[PET-OMat-S+D3(BJ) (machine-learned potential)] Rb2TiCl4Br2 (space group I4/mmm), +1.6% biaxial strain in the (001) plane (remark: without LO-TO splitting): top zone-centre optical mode = 320 cm^-1
[DFT (PBEsol)] Al₃CuRu₂ (space group P4/mmm): density of electronic states g(E) within roughly 0.2 eV on either side of the Fermi level = 0.371 states/eV per atom, G_VRH = 102.9 GPa, modulus of elasticity (Hill average) = 259.6 GPa, elastic tensor component C11 = 294.8 GPa, elastic tensor component C12 = 133.7 GPa, elastic tensor component C13 = 114.7 GPa
[r2SCAN meta-GGA] loellingite iron diarsenide, external pressure of 4 GPa: computed E_gap = 0.49 eV [observed: FeAs2 (marcasite, Pnnm) at ambient pressure: band gap 0.2 eV (single crystal, electrical resistivity)]
[HSE06 hybrid DFT] aluminium tetraoxycarbide (space group I4̄): volume = 11.7 Å³/atom [observed: Al4CO4 (Cmc21): volume 12.46 Å³/atom (diffraction)]
[DFT-LDA] IrSrZn₂ (space group R3m): density of electronic states g(E) within roughly 0.2 eV on either side of the Fermi level = 0.469 states/eV per atom, average Fermi velocity = 4.358 10⁵ m/s
[r2SCAN meta-GGA] HgPb₃STe₃ (space group R3m) (remark: without LO-TO splitting): top zone-centre optical mode = 186 cm^-1
[DFT (PBEsol)] Li₂MgSiTe₄ (space group I4̄2m): low-frequency dielectric constant = 8.6
[r²SCAN+D4] CdCl2 (space group R-3m): volume = 25.1 Å³/atom
[HSE06 hybrid DFT] Nb5Pt (space group C2/m): volume = 17.3 Å³/atom
[HSE06 hybrid DFT] Au₃V (space group Pm3̄m): bulk modulus B0 = 129 GPa
[DFT-LDA] KLaO₆Ti₂ (space group C2/m) (remark: doubtful: it includes the strain energy of another functional's geometry): formation energy per atom = -3.26 eV per atom
[HISS] AgAu₄Cu₃Sc₄ (space group I4mm): density of electronic states g(E) within roughly 0.4 eV on either side of the Fermi level = 0.266 states/eV per atom, ScAuAg–ScAuCu mixing energy (P4/mmm endmembers as reference) = 8.448 meV per atom
[evGW@r²SCAN] aluminium arsenide (space group P4₂/mnm): computed Eg (direct) = 2.532 eV [observed: AlAs (F-43m): smallest direct gap 3.01 eV (300 K)]
[MVS] brannerite-type copper(II) metavanadate (space group C2/m): largest local spin magnetic moment μ_spin = 0.676 μ_B [observed: CuV2O6 (triclinic, P-1): ordered moment 0.72 μB (for Cu, 0 K, powder neutron diffraction with NMR extrapolation)]
[DFT-LDA] Mg₂STe₃Zn₂ (space group Pmm2), under uniaxial strain of +1% in the [100] direction: volume = 27.5 Å³/atom
[DFT (PBEsol)] AlBa₂Ga₃O₈ (space group P1): hole conductivity effective mass (directional harmonic mean) = 1.630 m_0, G_VRH = 33.87 GPa, modulus of elasticity (Hill average) = 89.14 GPa, maximum phonon frequency at Γ (simulation cell) = 840.3 cm^-1, BaAl₂O₄–BaGa₂O₄ mixing energy (Ama2 endmembers as reference) = 2.856 meV per atom, VRH Poisson's ratio = 0.316